Within hybrid DFT (HSE06), LaYSc₂O₆ (P3̄m1) ((101̄0) biaxial strain, ε = +3%) is found to have a calculated minimum direct band gap of 4.801 eV.

Within hybrid DFT (HSE06), SrHfS3 (P3m1) is found to have a calculated minimum direct band gap of 2.522 eV.

Within HSE06@PBE, Sr₂SiCO₆ (R32) ((0001) biaxial strain, ε = +3%) is found to have a calculated minimum direct band gap of 5.043 eV.

PbSc₂Te₄ (I4̄m2) (under 3 GPa pressure) was studied in DFT (PBEsol), where its calculated minimum direct band gap equals 0.282 eV.

TiSn₃O₈ (Fmm2) (under 3 GPa pressure) was studied in DFT (PBE), where its calculated minimum direct band gap equals 2.772 eV.

Within PBE+D3, K₅NaSe₃ (P6̄2m) is found to have a calculated minimum direct band gap of 1.223 eV.

Within DFT-LDA, InGa3Al2N6 (P3m1) is found to have a calculated minimum direct band gap of 1.095 eV.

InScAl₂N₄ (P3m1) ((101̄0) biaxial strain, ε = -1%) was studied in hybrid DFT (HSE06), where its calculated minimum direct band gap equals 2.696 eV.

ScPb₂TaO₆ (Pmm2) (uniaxial strain ∥ [001]: +2%, transverse dimensions constant) was studied in DFT (PBEsol), where its calculated minimum direct band gap equals 2.620 eV.

mercuric sulfate (Pmn2₁) was studied in DFT (PBEsol), where its calculated minimum direct band gap equals 1.878 eV.

Experiment gives Sn3N4 (Fd-3m) a band gap of 1.6 eV (powder, soft X-ray absorption and emission spectroscopy). Within PBE0@PBE, beta-tin nitride (P6₃/m) is found to have a calculated minimum direct band gap of 1.974 eV.

As measured, CsPbBr1.5Cl1.5 (alloy, Pnma) has a band gap of 2.6 eV (diffuse reflectance). Cs₂Pb₂Cl₃Br₃ (Pmm2) was studied in DFT (r2SCAN), where its calculated minimum direct band gap equals 2.228 eV.